Computed values

With WC, we obtain for Cd3Se2S (Cmc21) (remark: doubtful: it includes the strain energy of another functional's geometry) a formation energy of -0.6 eV/atom.

Calculations on the (001) surface of B20 PtAl (P213) (7.4 Å film) with DFT-PBE yield a theoretical band gap of 0.0 eV. When bulk PtAl (P213) is measured, the band gap is 0 eV (a metal, no gap).